First-principles data

MEAM (force field) predicts that Fe<sub>4</sub>Co<sub>6</sub>Mn<sub>5</sub>Ni (space group Fmmm, no. 69) has an arithmetic mean of the Voigt and Reuss shear moduli of 62.55 GPa, a polycrystalline Young's modulus (Hill) of 168.6 GPa, a largest normal-mode wavenumber at the simulation cell's Brillouin-zone center of 275.1 cm⁻¹, an energy of mixing ΔE<sub>mix</sub> (reference states: Fe<sub>2</sub>Co<sub>3</sub>Ni<sub>3</sub> and Fe<sub>2</sub>Co<sub>3</sub>Mn<sub>3</sub>, both in space group Pmmm) of -8.694 meV atom⁻¹, a Poisson's ratio (Hill) of 0.347 and a polycrystalline P-wave velocity of 5.715 km/s.

HSE06@PBE gives the (11-20) surface of 2H-SiC (space group P63mc) (6.2 Å film, hydrogen-capped) an ionization potential of 5.93 eV.

r2SCAN predicts that the (100) surface of Sc2Ni2Sn (space group P4/mbm) (7.0 Å film) (remark: doubtful: it includes the strain energy of another functional's geometry) has a surface formation energy of 1.56 J m-2.

PW91 gives Pd<sub>3</sub>BiSbSe<sub>2</sub> (space group C2/m, no. 12) (remark: doubtful: it includes the strain energy of another functional's geometry) a ΔE<sub>f</sub> of -0.36 eV atom⁻¹.

PBE gives TiVWN<sub>3</sub> (space group Amm2, no. 38) a unit-cell parameter a of 2.753 Å, a lattice parameter b of 2.840 Å, a c lattice constant of 14.67 Å, a density of 9.398 g/cm³, a mean nearest-neighbour distance of 2.121 Å and a shortest interatomic contact of 2.117 Å.

PBE predicts that La<sub>2</sub>SbBi(11-20) (space group R-3m, no. 166) (thickness t = 4.6 Å) has an ionization potential of 3.87 eV.

PBE predicts that a neutral In-site vacancy (V<sub>In</sub>) (next to 4 Sb) in In<sub>3</sub>Al<sub>3</sub>P<sub>2</sub>Sb<sub>4</sub> (space group P3m1, no. 156) (supercell of 36 atoms) (remark: doubtful: the moment doesn't fit the electron count, so bands are partly filled on this k-mesh) has a cell spin magnetic moment of 0.728 Bohr magnetons and a maximum site-projected spin moment of 0.045 Bohr magnetons.

r2SCAN gives a neutral N-site vacancy (V<sub>N</sub>) in α-GaN (36-site supercell, μ_N at the N-rich limit) (remark: doubtful: it includes the strain energy of another functional's geometry) a ΔE<sub>f</sub> of 4.43 eV.

LDA predicts that PbSO<sub>3</sub>(001) (space group Pnma, no. 62) (thickness t = 10.2 Å) (remark: doubtful: it includes the strain energy of another functional's geometry) has a surface formation energy of 0.39 J m-2.

rev-vdW-DF2 predicts that a sheet of CdCl<sub>2</sub> (space group R-3m, no. 166) (3 layers thick) has an ionization potential of 8.10 eV.

WC predicts that CdSiN<sub>2</sub> (space group R3m, no. 160) (remark: doubtful: it includes the strain energy of another functional's geometry) has a ΔE<sub>f</sub> of -0.34 eV atom⁻¹.

PBEsol predicts that PbSiGe<sub>2</sub> (space group I-42d, no. 122) (remark: doubtful: it includes the strain energy of another functional's geometry) has a ΔE<sub>f</sub> of 0.17 eV atom⁻¹.

PBEsol predicts that Ti<sub>3</sub>Hf<sub>2</sub>C<sub>2</sub>N<sub>3</sub> (space group R3m, no. 160) has a near-Fermi-level density of states (DOS, window half-width ≈ 0.4 eV) of 0.305 states/eV per atom.

PBE+D3(BJ) gives a sheet of WSSe (space group R3m, no. 160) (2 layers thick) a computed energy gap of 0.96 eV. In experiments on WSSe (R3m), the optical gap is 1.77 eV (film, 1 layer, 295 K, micro-photoluminescence peak).

PBE+D3(BJ) gives a substitutional Sb impurity at the S site (Sb<sub>S</sub>) (site 4 of 4) in HfZrS<sub>2</sub>TeSe (space group Pm, no. 6) (1-in-8 replacement) a unit-cell parameter a of 6.432 Å, a lattice parameter b of 3.716 Å, a c lattice constant of 12.44 Å, an average distance from the dopant site to its 3 nearest neighbors of 2.916 Å and a ΔV<sub>atom</sub>/V<sub>atom</sub> of 0.118 %.

PBEsol gives a neutral Se interstitial (Se<sub>i</sub>) in Ir<sub>3</sub>Te<sub>4</sub>Se<sub>4</sub> (space group P-1, no. 2) (vs. pure elements, 33 atoms/cell) a ΔE<sub>f</sub> of 2.61 eV.

PBEsol gives a neutral N-site vacancy (V<sub>N</sub>) (site 3 of 4) in Hf<sub>4</sub>ZrCN<sub>4</sub> (space group Cm, no. 8) (supercell of 30 atoms) a mean outward relaxation of the nearest neighbours around the defect of 0.059 Å and a maximum atomic displacement in the host lattice of 0.064 Å.

PBEsol gives a substitutional O impurity at the N site (O<sub>N</sub>) in B<sub>2</sub>NAs (space group C2/m, no. 12) ((010) biaxial strain ε<sub>∥</sub> = +3% (ordered-cell indexing), 12.5% O) a unit-cell parameter a of 13.19 Å, a lattice parameter b of 2.598 Å, a c lattice constant of 5.507 Å, an average distance from the dopant site to its 3 nearest neighbors of 1.555 Å and a ΔV<sub>atom</sub>/V<sub>atom</sub> of 0.478 %.

HSE06 predicts that Co<sub>2</sub>TiSnO<sub>6</sub> (space group R3, no. 146) has a maximum site-projected spin moment of 2.635 Bohr magnetons.

PBE gives a neutral Ta-site vacancy (V<sub>Ta</sub>) in TaCo<sub>2</sub> (space group R-3m, no. 166) ((111)-oriented, in-plane biaxial strain of +1%, supercell size 24 atoms) a near-Fermi-level density of states (DOS, window half-width ≈ 0.4 eV) of 1.401 states/eV per atom, a spin polarisation near the Fermi level of -17.94 %, a cell spin magnetic moment of 6.079 Bohr magnetons and a maximum site-projected spin moment of 0.602 Bohr magnetons.

PBEsol predicts that RuNiGe2 (space group P4/mmm) has a unit-cell parameter a of 3.012 Å, a c lattice constant of 5.738 Å, a density of 9.730 g/cm³, a mean nearest-neighbour distance of 2.551 Å and a shortest interatomic contact of 2.533 Å.

PBEsol predicts that RuCuAl<sub>4</sub>(11-20) (space group R-3m, no. 166) (thickness t = 4.1 Å) has an E<sub>vac</sub> − E<sub>F</sub> of 4.40 eV.

PBE gives YSc<sub>2</sub>N<sub>3</sub>(010) (space group C2/m, no. 12) (thickness t = 14.8 Å) a conduction band minimum below the vacuum level of 2.69 eV.

PBEsol predicts that a neutral Se-site vacancy (V<sub>Se</sub>) (site 3 of 4) in WMoSe<sub>2</sub>Te<sub>2</sub> (space group P3m1, no. 156) (supercell of 36 atoms) has a cell spin magnetic moment of 0.087 Bohr magnetons and a maximum site-projected spin moment of 0.029 Bohr magnetons.